Computed values

[LDA] TiPt2Se6 in P-3m1, trigonal, [1-100] axis strained uniaxially by +2.4%: density of states N(E) averaged over approximately EF ± 0.2 eV = 0.273 states/eV per atom
[LAK] ZrV2N3 in I4/mmm, tetragonal, at the lattice parameters of ZrTi2N3: density of states N(E) averaged over approximately EF ± 0.2 eV = 0.654 states/eV per atom
[PBE] TlBiOSe in P4/mmm (remark: doubtful): density of states N(E) averaged over approximately EF ± 0.2 eV = 0.660 states/eV per atom, ⟨vF⟩ = 4.327 10⁵ m/s
[PBE] MnCoNi in P3m1, trigonal (remark: doubtful): density of states N(E) averaged over approximately EF ± 0.2 eV = 1.673 states/eV per atom, ⟨vF⟩ = 2.540 10⁵ m/s
[LDA] C16 Zr2Ni in I4/mcm, tetragonal, [100] axis strained uniaxially by -3%: density of states N(E) averaged over approximately EF ± 0.2 eV = 1.082 states/eV per atom
[r2SCAN] WMoGeSi3 in Amm2, orthorhombic, [010] axis strained uniaxially by -1.5% (remark: doubtful): density of states N(E) averaged over approximately EF ± 0.2 eV = 0.085 states/eV per atom
[PBE] NiPt in R-3m, rhombohedral: density of states N(E) averaged over approximately EF ± 0.2 eV = 1.538 states/eV per atom, ⟨vF⟩ = 3.182 10⁵ m/s, spin polarisation in the vicinity of the Fermi level = -67.05 %, highest spin moment of any atom = 0.792 Bohr magnetons [measured: Ni0.5Pt0.5 (alloy, Fm-3m): ordered moment 0.28 μB (for Ni, magnetic diffuse neutron scattering)]
[LDA] HfRhGe in P-62m, hexagonal: density of states N(E) averaged over approximately EF ± 0.2 eV = 0.675 states/eV per atom
[PBE] κ-Fe3AlC in Pm-3m: density of states N(E) averaged over approximately EF ± 0.2 eV = 0.922 states/eV per atom, spin polarisation in the vicinity of the Fermi level = -57.66 %, highest spin moment of any atom = 1.073 Bohr magnetons
[PBEsol] rock-salt gallium monophosphide: density of states N(E) averaged over approximately EF ± 0.2 eV = 0.531 states/eV per atom, ⟨vF⟩ = 8.517 10⁵ m/s, GH = 32.72 GPa, Young's modulus E in the Hill approximation = 87.84 GPa, energy difference ΔE with respect to the Pa-3 phase = 192.7 meV atom⁻¹ [measured: GaP (F-43m): Young's modulus 142 GPa; GaP (zincblende, F-43m): shear modulus 58 GPa (isotropic polycrystal average)]
[r2SCAN] Nb2AlC MAX phase: density of states N(E) averaged over approximately EF ± 0.2 eV = 0.376 states/eV per atom
[PBE] CsFe2SiAs in I4mm, tetragonal, ε_biax = +1.5% in the (001) plane: density of states N(E) averaged over approximately EF ± 0.2 eV = 0.890 states/eV per atom, spin polarisation in the vicinity of the Fermi level = -70.61 %, highest spin moment of any atom = 1.316 Bohr magnetons